Calculated properties

DFT-PBE predicts that Li2BiNbO6 [Amm2] has a lattice constant a of 5.886 Å, a lattice constant b of 6.788 Å, a lattice constant c of 7.703 Å, a density of 4.443 g/cm³, a mean distance to the nearest neighbour of 1.941 Å and a mean distance from Nb to its 5 nearest neighbours of 1.961 Å.

DFT (LDA) gives a chlorine dopant on an oxygen site (Cl_O) in CuO [P42/mmc] (sublattice concentration 1/16) a density of states within about 0.4 eV of the Fermi level of 0.565 states/eV per atom.

DFT-PBE predicts that a neutral boron antisite on the cobalt site (B_Co) (14-fold site) in Ti3Co20B6 [Fm-3m] (simulation box of 29 atoms) has a density of states within about 0.4 eV of the Fermi level of 1.033 states/eV per atom, a spin polarisation near the Fermi level of -42.57 % and a largest spin moment on one atom of 1.234 μB.

r2SCAN+rVV10 gives a neutral indium-site vacancy (V_In) in InGaAlSb3 [P3m1] (vs. pure elements, 24 atoms/cell) (remark: doubtful: it includes the strain energy of another functional's geometry) a formation energy of 2.3 eV.

DFT (r2SCAN) predicts that an arsenic dopant on an indium site (As_In) (next to 10 Au and 2 Ni) in Ni5Au7AgIn3 [Amm2] (sublattice concentration 1/6) has a density of states within about 0.4 eV of the Fermi level of 0.595 states/eV per atom.

r2SCAN+D3(BJ) predicts that neutral interstitial neon (Ne_i) in Cd3S2Se [P3m1] (vs. pure elements, 54 atoms/cell) (remark: doubtful: it includes the strain energy of another functional's geometry) has a formation energy of 0.8 eV.

hybrid DFT (HSE06) gives a neutral native sulfur interstitial (S_i) in BeCdZn2S4 [P3m1] (simulation box of 32 atoms) a theoretical widest gap near the Fermi level of 2.960 eV and a theoretical gap between filled and empty levels of 2.960 eV.

DFT (r2SCAN) gives an arsenic dopant on a germanium site (As_Ge) in Ge3C5 [P-43m] (sublattice concentration 1/24) a substitution energy of 2.0 eV.

PBE+D4 predicts that Hg4TeSe3 [P-43m] has a highest zone-centre vibration of the computed cell of 163.2 cm⁻¹ and an energy of mixing from HgTe and HgSe in the F-43m structure of 7.339 meV/atom.

DFT (r2SCAN) gives a neutral cadmium-site vacancy (V_Cd) in ordered Mg0.5Cd0.5S [I-42d] (simulation box of 32 atoms) a net spin moment of the cell of 2 μB and a largest spin moment on one atom of 0.309 μB.

DFT-PBEsol predicts that the (110) surface of Si [C2/m] (13.9 Å film, hydrogen-capped) has a surface energy relative to the bulk and H2 molecules of 0.138 J/m².

DFT-PBE gives Au substituting for Cd in Li2CdPb [Fm-3m] (1 in 8) (remark: doubtful) a density of states within about 0.4 eV of the Fermi level of 0.295 states/eV per atom.

DFT-PBEsol predicts that ScCuO2 [C2/m] has a volume of 13 Å³/atom. In the lab, ScCuO2 (P63/mmc) shows a volume of 12.78 Å³/atom (11 K, diffraction).

PBE+D3(BJ) predicts that SnSe2 [Fd-3m] has a bulk modulus of 36 GPa.

DFT-PBE gives HfZr2Ti3H6 [Pm] a formation energy of -0.4 eV/atom.

DFT (r2SCAN) gives a (010)-cut slab of CoNiSi2 (thickness ≈ 12 Å, indices referred to the ordered cell) a density of states within about 0.2 eV of the Fermi level of 0.431 states/eV per atom.